When orthorhombic Ni5 V1 (space group Cmmm) is calculated with DFT (r2SCAN) (remark: without LO-TO splitting), the highest zone-center phonon frequency is 288 cm-1.

When rhombohedral As3 In5 N1 Sb1 (space group R3m) (at 0.5 GPa) is calculated with DFT (r2SCAN) (remark: without LO-TO splitting), the highest zone-center phonon frequency is 510 cm-1.

We ran DFT (PBEsol) on cubic F6 Pb1 Ti1 (space group Fm-3m) (+3% uniaxial strain along [001], other dimensions held) (remark: without LO-TO splitting) and found that its highest zone-center phonon frequency is 607 cm-1.

We ran PET-OMat-S (machine-learned potential) on monoclinic Co1 Pt3 (space group C2/m) (+2.4% biaxial strain in the (001) plane) (remark: without LO-TO splitting) and found that its highest zone-center phonon frequency is 189 cm-1.

We ran HSE06+D3 on tetragonal O5 P1 V1 (space group P4/nmm) (remark: without LO-TO splitting) and found that its highest zone-center phonon frequency is 1169 cm-1.

When cubic Mg1 O1 Sr3 (space group Pm-3m) is calculated with DFT (r2SCAN) (remark: without LO-TO splitting), the highest zone-center phonon frequency is 199 cm-1.

When orthorhombic Al1 O4 W1 (space group Cmmm) (+1.2% biaxial strain in the (010) plane) is calculated with DFT (r2SCAN) (remark: without LO-TO splitting), the highest zone-center phonon frequency is 863 cm-1.

When hexagonal Mn1 Si2 (space group P6_222) is calculated with MACE-MPA-0 (machine-learned potential) (remark: without LO-TO splitting), the highest zone-center phonon frequency is 486 cm-1.

We ran hybrid DFT (HSE06) on tetragonal W2 Zr3 (space group I4/mmm) (remark: without LO-TO splitting) and found that its highest zone-center phonon frequency is 223 cm-1.

We ran DFT (r2SCAN) on Te1 Zn1 (remark: without LO-TO splitting) and found that its highest zone-center phonon frequency is 176 cm-1. In the lab, Te1 Zn1 (F-43m) shows a highest zone-centre phonon of 177 cm⁻¹ (zinc blende, single crystal, 300 K, off-resonance Raman).

When 2H-VS2 is calculated with HSE06+D3(BJ) (remark: without LO-TO splitting), the highest zone-center phonon frequency is 493 cm-1. As measured, VS2 (P-3m1) has a highest zone-centre phonon of 390 cm⁻¹ (powder, 5 K, far-infrared absorption in a CsI pellet).

We ran PET-OMAD-S (machine-learned potential) on orthorhombic B5 P4 Sb1 (space group Imm2) (remark: without LO-TO splitting) and found that its highest zone-center phonon frequency is 785 cm-1.

When Li4AgAu3Se4 (space group C2/m) (on the lattice of Li4AgAu3S4) is calculated with DFT (r2SCAN) (remark: without LO-TO splitting), the highest zone-center phonon frequency is 458 cm-1.

When MgCu2SiS4 (space group I-42m) (+2.25% biaxial strain in the (001) plane) is calculated with DFT (r2SCAN) (remark: without LO-TO splitting), the highest zone-center phonon frequency is 489 cm-1.

When tetragonal Ca3 Pb1 S4 (space group P4/mmm) (at 2 GPa) is calculated with DFT (PBEsol) (remark: without LO-TO splitting), the highest zone-center phonon frequency is 283 cm-1.

When In4GeS3 (space group I4/mmm) is calculated with DFT (PBEsol) (remark: without LO-TO splitting), the highest zone-center phonon frequency is 211 cm-1.

We ran PET-OMAD-S (machine-learned potential) on BaCaLi2P2 (space group P-3m1) (remark: without LO-TO splitting) and found that its highest zone-center phonon frequency is 406 cm-1.

We ran DFT (r2SCAN) on monoclinic Al1 Ca3 Ga2 Nb1 O14 Si2 (space group C2) (+0.5% uniaxial strain along [100]) (remark: without LO-TO splitting) and found that its highest zone-center phonon frequency is 998 cm-1.

We ran hybrid DFT (HSE06) on tetragonal Cu1 In1 Sn2 (space group P4/mmm) (remark: without LO-TO splitting) and found that its highest zone-center phonon frequency is 134 cm-1.

We ran DFT (PBEsol) on rhombohedral B1 In1 P1 Sb1 (space group R3m) (remark: without LO-TO splitting) and found that its highest zone-center phonon frequency is 742 cm-1.

We ran HISS on cubic Ag1 Li4 Y1 (space group F-43m) (remark: without LO-TO splitting) and found that its highest zone-center phonon frequency is 512 cm-1.

We ran DFT (PBEsol) on rhombohedral B1 Br2 Ca2 O3 Rb1 (space group R32) (remark: without LO-TO splitting) and found that its highest zone-center phonon frequency is 1218 cm-1.

When trigonal Au1 Rh1 Sn2 (space group P-3m1) is calculated with DFT (PBEsol) (remark: without LO-TO splitting), the highest zone-center phonon frequency is 211 cm-1.

When orthorhombic Ca2 O4 Si1 (space group Pbam) is calculated with DFT (PBEsol) (remark: without LO-TO splitting), the highest zone-center phonon frequency is 854 cm-1.